Calculated properties

compound & symmetry & case & functional & remark & result & measured \\
\hline
cupric oxide & - & two-dimensional structure, -1.2% in-plane uniaxial strain perpendicular to the shortest lattice vector & DFT-LDA & - & work function 5.25 eV & - \\
TaW2 & Fmmm & (001) biaxial strain, ε = -1.2% & MACE-MPA-0 (machine-learned potential) & - & lowest optical phonon at the zone centre (negative if imaginary) 116.5 cm⁻¹ & - \\
ordered Ta0.2Nb0.8N & Amm2 & (001) biaxial strain, ε = +1.6% & r²SCAN & - & longest distance from N to its first shell of neighbours 2.265 Å; strain normal to the (001) plane -0.885 % & - \\
SnPt3Se8 & C2/m & +1% biaxial strain in the (100) plane & GFN1-xTB (tight binding) & - & density of states within about 0.4 eV of the Fermi level 0.328 states/eV per atom & - \\
Sc2BiAlO6 & R3 & - & revPBE & - & electron effective mass 0.89 m_e & - \\
HfTi4C2N3 & R3m & (0001) biaxial strain, ε = -0.5% & GFN1-xTB (tight binding) & - & energy relative to the unstrained cell 0.471 meV/atom; mean in-plane stress, positive in tension -2.258 GPa & - \\
Na2CdSe2 & Ibam & lattice parameters set to Na2ZnSe2 values & DFT-LDA & - & electron effective mass 0.16 m_e & - \\
ordered Mg0.5Zn0.5O & P3m1 & - & GGA-PBEsol & - & shear modulus (Hill average) 42.84 GPa; Young's modulus (Hill average) 115.9 GPa; elastic constant C11 198.2 GPa; elastic constant C12 112.5 GPa; elastic constant C13 98.53 GPa & - \\
SnTiC2 & R-3m & at a pressure of 1.5 GPa & r²SCAN & - & density of states within about 0.2 eV of the Fermi level 0.166 states/eV per atom; mean Fermi velocity 5.013 10⁵ m/s & - \\
La2Co3Cu3 & Pmmm & (001) in-plane biaxial strain of +2.4%, no out-of-plane cell relaxation & RPBE & doubtful & density of states within about 0.2 eV of the Fermi level 0.695 states/eV per atom & - \\
CsRbO & F-43m & (001) biaxial strain, ε = -1.5% & GGA-PBE & - & electron effective mass 0.34 m_e & - \\
BaBi2Te4 & - & two-dimensional structure & GGA-PBE & - & mean in-plane Young's modulus of the sheet 59.87 N/m & - \\
Na3Fe3NiO8 & R-3m & - & GGA-PBEsol & doubtful & formation energy -1.42 eV/atom & - \\
ordered Mg0.375Zn0.625S0.5Se0.5 & Pm & [010] axis strained uniaxially by +0.75% & GGA-PBEsol & - & volume 22.1 Å³/atom & - \\
tungsten ditelluride & - & two-dimensional structure & DFT-LDA & - & ionization potential 4.94 eV & - \\
AuAlSSe & P3m1 & - & PBE+D3(BJ) & - & formation energy -0.37 eV/atom & - \\
ordered HgS0.2Se0.4Te0.4 & Imm2 & - & GGA-PBEsol & - & formation energy -0.16 eV/atom & - \\
PbZrO2Se & P4/mmm & at a pressure of 5 GPa & PET-OMat-S (machine-learned potential) & without LO-TO splitting & highest zone-center phonon 430 cm-1 & - \\
ordered Ba0.5Ca0.5ZrO3 & P4/mmm & - & GGA-PBE & - & calculated band gap 3.29 eV & - \\
NaMgSb & P4/nmm & - & GGA-PBEsol & - & volume 27.0 Å³/atom & volume = 27.57 Å³/atom (diffraction) \\
bct tin & I4/mmm & starting from the Immm structure & optB88-vdW & doubtful: it includes the strain energy of another functional's geometry & energy relative to the β-tin structure 37.65 meV/atom & - \\
tetragonal zinc fluoride & - & [100] axis strained uniaxially by +0.8% & GGA-PBEsol & doubtful & hole mass (harmonic mean over directions) 3.023 m_e & - \\
GaAl2B3Sb6 & P3m1 & - & GGA-PBEsol & - & lowest optical phonon at the zone centre (negative if imaginary) 30.48 cm⁻¹ & - \\
Al4NP3 & R3m & - & PET-MAD-S 1.6 (machine-learned potential) & without LO-TO splitting & highest zone-center phonon 706 cm-1 & - \\